First-principles data

Calculations on ZnO (F-43m) (-1% biaxial strain in the (111) plane) with DFT-HSE06 yield a computed smallest direct gap of 2.311 eV. When unstrained ZnO (zinc blende, F-43m) is measured, the band gap is 3.27 eV.
Calculations on Fe7Ru (P-6m2, no. 187) (at 16 gigapascals) with DFT-r2SCAN yield a lattice constant a of 4.881 Å, a lattice constant c of 3.846 Å, a density of 10.30 g/cm³, a mean distance to the nearest neighbour of 2.370 Å, a shortest distance from Fe to its first shell of neighbours of 2.350 Å and a longest distance from Fe to its first shell of neighbours of 2.531 Å.
Calculations on CoCuAl3 (I4mm, no. 107) with DFT-PBEsol yield a volume of 13 Å³ per atom.
Calculations on RuPdNiSi6 (P3m1) with RPBE yield a density of states within about 0.2 eV of the Fermi level of 0.277 states/eV per atom.
Calculations on Ti2CN (Pmm2, no. 25) (+1.2% (100) biaxial strain) with PET-OMat-S (machine-learned potential) yield a volume of 10 Å³ per atom.
Calculations on WV2MoO10 (P-4, no. 81) with DFT-r2SCAN yield a computed band gap of 0.8 eV.
With GW (G0W0 from PBE), we obtain for ScBiSe2Te (R3m, no. 160) a computed band gap of 1.1 eV.
With DFT-PBE, we obtain for 19H-silicon carbide (P3m1, no. 156) a lattice constant a of 3.094 Å, a lattice constant c of 48.10 Å, a density of 3.172 g/cm³, a mean distance to the nearest neighbour of 1.895 Å, a shortest distance from Si to its first shell of neighbours of 1.893 Å and a longest distance from Si to its first shell of neighbours of 1.904 Å. As measured, it has a = 3.08, c = 47.85 Å (19H). As measured, SiC (6H, P63mc) has a density of 3.21 g/cm³ (calculated from cell, X-ray).
Calculations on VWS2Se2 (P-6m2, no. 187) with PBE+D3(BJ) yield a volume of 18 Å³ per atom.
Calculations on AsTaO4 (Cmmm) (started as Cmmm) with DFT-PBE yield a lattice constant a of 6.798 Å, a lattice constant b of 7.001 Å, a lattice constant c of 3.134 Å, a density of 7.121 g/cm³, a mean distance to the nearest neighbour of 2.020 Å and a shortest distance from Ta to another atom of 1.979 Å.
With DFT-PBEsol, we obtain for SnGe3Si2N8 (Imm2, no. 44) a longest distance from Si to its first shell of neighbours of 1.966 Å.
Calculations on InGaSSe (R3m, no. 160) (under uniaxial strain of +3% in the [11-20] direction) with r²SCAN+D3(BJ) yield an electron effective mass of 0.14 electron masses.
With DFT-r2SCAN, we obtain for reidite (zirconium silicate) (I4_1/a, no. 88) (-1% (100) biaxial strain) a hole mass (harmonic mean over directions) of 1.413 m_e.
Calculations on gallium nitride (under uniaxial strain of -1% in the [1-100] direction) with GFN1-xTB (tight binding) yield a volume of 13 Å³ per atom. In the lab, unstrained GaN (P63mc) shows a volume of 11.52 Å³/atom (diffraction).
With DFT-r2SCAN, we obtain for HfNb3O8 (Immm) (-0.8% biaxial strain in the (001) plane) a density of states within about 0.4 eV of the Fermi level of 0.401 states/eV per atom, an energy relative to the unstrained cell of 2.925 meV/atom and a mean in-plane stress, positive in tension of -4.944 GPa.
With DFT-PBE, we obtain for SnSiO4 (P-3m1) a lowest optical phonon at the zone centre (negative if imaginary) of -236.8 cm⁻¹.